CdGeP2 (space group P-4m2, tetragonal), at the lattice parameters of ZnGeP2 by vdW-DF-cx → calculated E_gap 0.00 eV; vs measured: unstrained CdGeP2 (chalcopyrite, I-42d): band gap = 1.72 eV (298 K, direct)
LuO3 (space group Cmcm, orthorhombic), ε_biax = +2% in the (001) plane by HSE06 → calculated E_gap 0.00 eV
Li2InBiTe4 (space group P2/m, monoclinic) by r²SCAN+D3(BJ)+SOC (remark: doubtful: the gap is so narrow that the bands may be crossed or inverted) → calculated E_gap 0.04 eV
rutile GeO2, +2% (110) biaxial strain, out-of-plane dimension fixed by GLLB-SC → calculated E_gap 2.90 eV; vs measured: unstrained GeO2 (rutile, P42/mnm): band gap = 4.68 eV (10 K, optical absorption)
Sc2Ni2Te (space group P-6m2, hexagonal) by HSE12s → calculated E_gap 0.00 eV
Ti2VC2N (space group C2/m, monoclinic) by SOGGA11 → calculated E_gap 0.00 eV
AuBiOTe (space group Cmme), at 1.5 GPa by r²SCAN+D4 → calculated E_gap 0.28 eV
Tl2ZrCl4IBr (space group Cm), +3% biaxial strain in the (001) plane by PBEsol → calculated E_gap 2.37 eV